compound; space group; theory; result; experimental value
GaAlAs2; Pmn21; DFT (PBE); "calculated density 4.337 g/cc; mean nearest-neighbor separation 2.481 angstrom; a-axis length 4.059 angstrom; b 8.114 angstrom; unit-cell parameter c 5.734 angstrom; ⟨d⟩ from the As site to its 4 NNs 2.484 angstrom"; -
N2SZr2; P63/mmc, #194; DFT (PBE); "calculated density 5.523 g/cc; a-axis length 3.619 angstrom"; a = 3.611, c = 12.818 Å (diffraction)
ordered AlAs0.5P0.5; P3m1, #156; DFT (PBE); "calculated density 2.995 g/cc; mean nearest-neighbor separation 2.412 angstrom; a-axis length 3.964 angstrom; unit-cell parameter c 6.512 angstrom; ⟨d⟩ from the P site to its 4 NNs 2.406 angstrom"; -
B3P3Pd; Amm2, #38; DFT (PBE); "calculated density 3.363 g/cc; mean nearest-neighbor separation 1.838 angstrom; a-axis length 4.128 angstrom; b 9.740 angstrom; unit-cell parameter c 5.693 angstrom; ⟨d⟩ from the Pd site to its 4 NNs 2.307 angstrom"; -
CdAuAlO4; R3m; DFT (PBEsol); "calculated density 7.679 g/cc; mean nearest-neighbor separation 2.005 angstrom; a-axis length 3.376 angstrom; unit-cell parameter c 26.31 angstrom; ⟨d⟩ from the Cd site to its 4 NNs 2.168 angstrom"; -
Ag3Au; P-6m2, #187; DFT (PBEsol); "calculated density 12.85 g/cc; mean nearest-neighbor separation 2.857 angstrom; a-axis length 2.857 angstrom; unit-cell parameter c 9.513 angstrom; ⟨d⟩ from the Ag site to its 12 NNs 2.873 angstrom"; -
AuCo2LiO4; C2/m, #12; DFT (PBEsol); "calculated density 7.810 g/cc; mean nearest-neighbor separation 1.909 angstrom; a-axis length 11.76 angstrom; b 2.865 angstrom; unit-cell parameter c 4.918 angstrom; lattice angle β of the conventional cell 98.24 °"; -
rock-salt NNb; -; DFT (PBE); "calculated density 8.219 g/cc; mean nearest-neighbor separation 2.210 angstrom; a-axis length 4.421 angstrom; minimum pair distance r_min around Nb sites 2.210 angstrom"; density = 8.4 g/cm³ (NaCl type), a = 4.419 Å (rock-salt)